Crystal	Symmetry	Theory	Remark	Result	experiment
SrZn(CO3)2	R-3	r2SCAN+rVV10	-	net spin moment 0.00 μB/atom	-
Ag2Al2S3Se	C2	r2SCAN+rVV10	-	calculated smallest direct gap 2.30 eV	-
tetragonal Mn2Sb	P4/nmm	DFT (r2SCAN)	the magnetic order is undecided	largest site-resolved magnetic moment 4.25 Bohr magnetons; saturation magnetization 0.18 T; absolute spin polarisation at the Fermi level 49 %; E(lowest non-FM order) − E(FM) -71 meV per magnetic atom	ordered moment = 3.87 μB (single crystal, for Mn, single-crystal neutron diffraction extrapolated to 0 K), saturation magnetisation = 0.29 T (tetragonal Fe2As type, 298 K)
Gd3O7Ru	Cmc21	hybrid DFT (HSE06)	-	net spin moment 0.00 μB/atom	-